## Ti2Rh2AsP [P-4m2]
r2SCAN meta-GGA results
mass density: 6.970 g cm⁻³
⟨dNN⟩: 2.499 Å
a: 4.092 Å
lattice constant c: 5.797 Å
⟨d⟩ from the Ti site to its 4 NNs: 2.508 Å

## Pb3O4 [Pbam], (100) plane strained biaxially by +1.5%, remaining dimensions unchanged
mBJ results
calculated minimum direct band gap: 2.269 eV

## Zn2PtAg [P4/mmm]
HISS+SOC results
calculated Eg: 0.00 eV

## Nb4VCrMn6 [I4/mmm]
GAM results
calculated Eg: 0.00 eV

## W3TiCN3 [P4mm], in the unit cell of Hf3TiCN3
r2SCAN+SOC results
calculated Eg: 0.00 eV

## BaSrAu2 [P4/mmm]
r2SCAN meta-GGA results
mass density: 8.662 g cm⁻³
⟨dNN⟩: 3.340 Å
a: 3.912 Å
lattice constant c: 7.751 Å
⟨d⟩ from the Sr site to its 8 NNs: 3.301 Å

## In3PO7 [R3m]
r2SCAN meta-GGA results
electron effective mass: 0.31 m₀

## TiIrGe [P-6m2]
DFT (PBEsol) results
Debye characteristic temperature from elastic data: 364.6 K
observed: TiIrGe (Pnma): Debye temperature 399 K (polycrystal, calorimetric, T^3 term of low-temperature specific heat)

## BeCu2PbSe4 [I-42m]
r2SCAN meta-GGA results
electronic DOS in a window of about ±0.2 eV centered on the Fermi energy: 0.361 states/eV per atom

## Rb3Na2I5 [Immm]
r2SCAN+D3(BJ)-ATM results
formation enthalpy: -1.79 eV atom⁻¹

## BaNbBiO6 [P312]
PET-MAD-S 1.6+D3(BJ) (machine-learned potential) results
remark: without LO-TO splitting
top zone-centre optical mode: 691 cm-1

## Cu2MgSiSeTe3 [Cm]
SevenNet-l3i5 (machine-learned potential) results
bulk modulus K: 50 GPa

## Mg2Pb3 [R-3m]
r2SCAN meta-GGA results
electronic DOS in a window of about ±0.2 eV centered on the Fermi energy: 0.475 states/eV per atom

## Pd2InGaSn2 [P-4m2]
TM results
calculated Eg: 0.00 eV

## La2TeSeH2 [P-6m2], in the unit cell of Lu2TeSeH2
r2SCAN meta-GGA results
⟨dNN⟩: 2.455 Å
⟨d⟩ from the La site to its 3 NNs: 2.208 Å

## In2Ga2AlN5 [R3m]
PET-OMat-S (machine-learned potential) results
elastic tensor component C44: 69.10 GPa
isotropic Poisson ratio (VRH): 0.266
Vickers hardness predicted by an empirical model: 12.19 GPa
polycrystalline longitudinal elastic wave velocity vl: 6.573 km s⁻¹
shear sound speed (polycrystalline): 3.713 km s⁻¹
Debye characteristic temperature from elastic data: 520.1 K

## FeCo2NiB2 [Fmm2]
PET-OMat-S (machine-learned potential) results
volume: 8.8 Å3/atom

## IrPt [R-3m]
HSE06 hybrid DFT results
calculated Eg: 0.00 eV

## famatinite-type Cu3AsSe4, under uniaxial strain of +0.8% in the [001] direction
DFT (PBEsol) results
electronic DOS in a window of about ±0.2 eV centered on the Fermi energy: 0.337 states/eV per atom
E(ε) − E(0): 0.172 meV per atom
stress along the uniaxial loading direction (positive for tension): 0.342 GPa

## In2CdF4 [I4/mmm], biaxially strained by +3.6% in the (001) plane
PBEsol0 results
calculated Eg: 2.06 eV

## TiAuGa [F-43m]
MS2 results
calculated minimum direct band gap: 0.998 eV

## Sn2Ge4Se2Te3S [Cm]
optB86b-vdW results
remark: doubtful: it includes the strain energy of another functional's geometry
ΔH_mix relative to SnGe2SeTe2 (P3m1) and SnGe2SeS2 (P3m1): 16.31 meV per atom

## Al4P2AsSb [R3m]
r2SCAN meta-GGA results
electron effective mass: 0.34 m₀

## TaPO5 [P4/nmm]
r2SCAN meta-GGA results
remark: without LO-TO splitting
top zone-centre optical mode: 1184 cm-1

## K3NaO2 [P-4m2]
MGGAC results
hole eff. mass (directional harmonic avg.): 4.512 m₀

## Sr4YSc7O16 [Pm], external pressure of 8 GPa
B1WC results
calculated Eg: 4.94 eV

## FeTaF6 [Fm-3m], under uniaxial strain of -2% in the [001] direction
PBEsol+SOC results
net magnetization: 0.38 μ_B/atom

## ZrTaNb [I4mm]
LDA (VWN) results
electronic DOS in a window of about ±0.2 eV centered on the Fermi energy: 1.419 states/eV per atom
average electron speed at the Fermi level: 3.474 10⁵ m/s

## Ga3AlP2Sb2 [Pmm2]
DFT-LDA results
GH: 41.51 GPa
Young's modulus (Voigt–Reuss–Hill average): 103.9 GPa
isotropic Poisson ratio (VRH): 0.251
Vickers hardness predicted by an empirical model: 6.268 GPa
polycrystalline longitudinal elastic wave velocity vl: 5.121 km s⁻¹

## TlHF2 [R-3m]
r2SCAN meta-GGA results
total (electronic + ionic) dielectric constant: 21.5

## TaAgAl [I4mm], in the unit cell of TaPtAl
WC results
electronic DOS in a window of about ±0.2 eV centered on the Fermi energy: 0.455 states/eV per atom
average electron speed at the Fermi level: 4.424 10⁵ m/s

## Hf2SSe2Te [P3m1], under uniaxial strain of +1.5% in the [11-20] direction
r2SCAN+D3(BJ) results
volume: 26.0 Å3/atom